Al2BiLaO6 [P4_2/mcm, tetragonal] / r2SCAN+D3(BJ) / computed band gap: 3.4 eV
Br6CsGe2K [Pm, monoclinic] / r2SCAN / computed E_g^dir: 3.567 eV
m-O2Zr / GW (G₀W₀@PBE) / computed band gap: 5.1 eV; vs measured: band gap 5.5 eV
W2TeO9 [Cmmm] / PBE / formation energy per atom: -1.7 eV/atom
C2CrNb [R-3m, rhombohedral] / AM05 / magnetic moment per atom: 0.4 Bohr magnetons per atom
Co3Ir3MoTi [P-4m2, tetragonal] / MACE-MPA-0 (machine-learned potential) / mean atomic volume: 13 Å^3/atom
Al5Rh4Ru [P4/m, tetragonal] / BLYP / computed band gap: 0.0 eV
AgTe2V [R-3m, rhombohedral], on the lattice of AgSbTe2 / LDA / magnetic moment per atom: 0.5 Bohr magnetons per atom
HfSi8V3 [Amm2, orthorhombic], +1.5% uniaxial strain along [001] / PBE / average DOS within approximately ±0.4 eV of the Fermi level: 0.537 states/eV per atom
IrPdCo2Ge4 [Pm] / PBE (remark: doubtful) / average DOS within approximately ±0.2 eV of the Fermi level: 0.446 states/eV per atom
BaSrZrTiO6 [Pmm2], +4.5% biaxial strain in the (001) plane / rigid-ion Morse (force field) (remark: doubtful) / mean atomic volume: 14 Å^3/atom
Ge2Sc2Te5 [P-3m1, trigonal], +1.5% uniaxial strain along [0001] / rev-vdW-DF2 / average lateral strain: -0.257 %
CrNiO4 [Cmcm, orthorhombic], -0.8% biaxial strain in the (001) plane / LDA / computed band gap: 0.0 eV
SSe3VZr [P3m1, trigonal] / PBE+D3(BJ) / computed band gap: 0.0 eV
N4OSTi4 [Cm, monoclinic], +4.5% shear strain between [100] and [010] / PBE / strain energy: 2.232 meV/atom / stress in shear: 0.927 GPa
S3Sb4Se3 [Pmc2_1, orthorhombic], +2.4% uniaxial strain along [001] / MACE-MPA-0+D3(BJ) (machine-learned potential) / strain energy: 1.329 meV/atom / uniaxial stress (tension positive): 0.659 GPa